Formula; Symmetry; System; Method; Remark; Result; lab value
rubidium tetrabromoaurate(III); P21/c; (001) face, 17.5 Å thin film; mBEEF; -; electron affinity 5.39 eV; -
Ga3MgNi4; R-3m; (10-10) face, 5.9 Å thin film; LDA; doubtful: it includes the strain energy of another functional's geometry; surface energy per unit area 1.85 J m⁻²; -
FeIn2O4; I41/amd; -; r²SCAN; doubtful; near-Fermi-level density of states (DOS, window half-width ≈ 0.4 eV) 0.210 states/eV per atom; -
CaO4Ru; I41/amd; substitutional sodium on the calcium site, substitution level 1/6; PBEsol; doubtful; "net μ_spin per cell 0.033 μB; highest spin moment of any atom 0.766 μB"; -
GeSn4Te5; I4; -; PET-OMAD-S (machine-learned potential); -; bulk modulus B_0 38 GPa; Sn0.8Ge0.2Te (alloy, Fm-3m): bulk modulus = 36.89 GPa (diamond-anvil synchrotron X-ray diffraction at room temperature)
Ge3Sn; I-42d; (110) face, H-capped slab of thickness 10.4 Å; r²SCAN; -; ionization potential (IP) 4.50 eV; -
In3AlP3Sb; Pm; As substituting for Sb, 1 in 4; LDA; doubtful: it includes the strain energy of another functional's geometry; substitutional energy -0.67 eV; -
InIr2Zr; I4/mmm; (100) face, 8.6 Å thin film; HSE12s+SOC; -; near-Fermi-level density of states (DOS, window half-width ≈ 0.2 eV) 0.422 states/eV per atom; -
wakefieldite (yttrium vanadate); -; substitutional cadmium on the vanadium site, substitution level 1/6; PBEsol; -; "net μ_spin per cell 3 μB; highest spin moment of any atom 0.537 μB"; -
SeTe5Zn6; Pmm2; substitutional lithium on the zinc site (site 1 of 4), substitution level 1/12; HSE06; -; substitutional energy 0.38 eV; -
Sb4Te7Y; P-3m1; substitutional silicon on the antimony site (6-fold site), substitution level 1/12; PBEsol; doubtful; near-Fermi-level density of states (DOS, window half-width ≈ 0.4 eV) 0.357 states/eV per atom; -
Sn7Ge2Si5; Imm2; As substituting for Sn (site 6 of 7), 1 in 14; PBEsol; doubtful: it relaxed to a cell whose proportions differ from the given one's by over 8%; substitutional energy 0.18 eV; -
Co2P2O7; C2/m; -; r²SCAN; -; highest spin moment of any atom 2.682 μB; -
Cu3Au-type Pt3Ti; -; -; HISS; -; near-Fermi-level density of states (DOS, window half-width ≈ 0.4 eV) 0.295 states/eV per atom; -
CdS; P42/mnm; -; GW (G₀W₀@r2SCAN); -; calculated band gap E_g 2.34 eV; CdS (hexagonal (greenockite)): band gap = 2.42 eV (direct)
Al2InIr2NiTi3; Amm2; -; HSE06; -; near-Fermi-level density of states (DOS, window half-width ≈ 0.2 eV) 0.104 states/eV per atom; -
S4Se3SiY8; R-3m; neutral yttrium self-interstitial, cell size N_atoms = 32; r²SCAN; -; largest host-atom relaxation distance 0.712 Å; -
CdPb3SeTe3; Amm2; -; PBEsol; -; calculated band gap E_g 0.00 eV; -
Al3PtTi2; P63/mmc; neutral titanium antisite on the aluminum site, cell size N_atoms = 36; r²SCAN; -; "near-Fermi-level density of states (DOS, window half-width ≈ 0.4 eV) 0.569 states/eV per atom; spin polarization around the Fermi energy -13.47 %; highest spin moment of any atom 1.027 μB"; -
Ni5As2; Ibam; (110) surface, 10.3 Å film; LDA; -; near-Fermi-level density of states (DOS, window half-width ≈ 0.2 eV) 0.729 states/eV per atom; -
rock-salt NaCl; Fm-3m; -; PBEsol; -; "ε_∞ (isotropic average) 2.569; mean long-wavelength refractive index 1.603; optical anisotropy Δn (n_e − n_o) 0.000"; electronic permittivity = 2.25 (cubic), refractive index = 1.544 (rocksalt, white light)
MnNi5; Cmmm; (100) face, 5.2 Å thin film; r²SCAN; -; total magnetic moment per atom 1.33 μ_B/atom; -
Hf2N3V; P-3m1; (10-10) face, 8.1 Å thin film; HSE06; doubtful; work function 3.64 eV; -
As4Cd2Ge; Pnma; substitutional gallium on the germanium site, substitution level 1/4; LDA; -; calculated energy gap between occupied and unoccupied states 0.000 eV; -